1. SnGeSi2O8 (C2): HSE06@PBE calculated band gap E_g 5.3 eV
2. ordered Mg0.25Zn0.75O (P3m1, #156), under uniaxial strain of -3% in the [0001] direction: DFT (LDA) calculated band gap E_g 1.1 eV [experimental value: Mg0.25Zn0.75O (alloy, P63mc): band gap 3.83 eV (film, optical absorption)]